First-principles data

DFT-PBEsol run on RbKCaSnO4 in P2/m finished: bulk modulus K = 85 GPa
DFT-HSE06 run on Pt4I5Br3 in No. 1 (remark: doubtful: it includes the strain energy of another functional's geometry) finished: energy relative to the composition-weighted average of PtI2 and PtBr2 in their P21/c forms = 5.354 meV/atom
r²SCAN-L run on Ca2PtN2 in I4/mmm finished: average volume per atom = 15.9 Å^3/atom
DFT-r2SCAN run on TiB (titanium boride) in No. 63 finished: DOS near EF (about ±0.2 eV) = 0.477 states/eV per atom, avg. Fermi velocity vF = 4.139 10⁵ m/s, Hill-averaged shear modulus GH = 200.7 GPa, polycrystalline Young's modulus (Hill) = 459.0 GPa, ν_VRH = 0.143, polycrystalline longitudinal sound velocity = 10.25 km/s; vs experiment: TiB (phase not stated): Young's modulus 371 GPa (reinforcing phase in titanium alloy)
DFT-PBEsol run on BaIrGeO6 in P312 (remark: not the ground state; doubtful) finished: lowest optical phonon frequency at Γ (imaginary shown as negative) = 85.37 cm⁻¹
DFT-HSE06 run on Mg2Cd3Te5 in I-4m2 finished: calculated band gap = 2.15 eV; vs experiment: Cd0.6Mg0.4Te (alloy, F-43m): band gap 2.35 eV (film, 5 K)
PET-OMat-S (machine-learned potential) run on intermetallic BaMgPd2Zn2 in No. 164, (11-20) biaxial strain, ε∥ = +1%, ε⊥ = 0 finished: energy relative to the unstrained structure = 1.542 meV/atom, average of the two in-plane principal stresses (tension taken as positive) = 1.087 GPa
PET-OMat-S (machine-learned potential) run on D022 TaNi3 in I4/mmm, -1.2% biaxial strain in the (001) plane (remark: without LO-TO splitting) finished: highest Γ-point phonon frequency = 251 cm⁻¹